Simulation summary

crystal	space group	system	functional	calculated band gap [eV]	experiment
triclinic calcium gadolinium oxide (CaGd4O7)	P-1	-	r2SCAN meta-GGA	4.09	-
orthorhombic RbSF5	Pnma	-	HSE06 hybrid DFT	6.50	-
orthorhombic La4O4S3	Amm2	-	HSE06 hybrid DFT	3.43	-
monoclinic thallium mercury telluride (Tl2Hg3Te4)	C2/c	-	HSE06 hybrid DFT	1.31	optical gap 0.9 eV (at an unstated temperature)
monoclinic lead titanium oxide (Pb3TiO5)	P21	-	HSEsol	3.45	-
H10B2N2	Pc	-	HSE06 hybrid DFT	7.53	-
monoclinic BaTe4O9	C2/c	start: r²SCAN	GW (G0W0@r2SCAN)	4.96	-
trigonal calcium bismuth selenide (Ca2Bi2Se5)	P-3m1	-	HSE06 hybrid DFT	1.81	-
monoclinic LaCO	C2/m	-	r2SCAN+rVV10	3.28	-
2H epsilon-gallium monoselenide	-	-	HSE06 hybrid DFT	1.84	band gap 2.0 eV (300 K)
rhombohedral platinum telluride (Pt2Te3)	R-3m	-	rev-vdW-DF2	0.00	-
CuFeO3	R-3	-	r2SCANh	1.47	-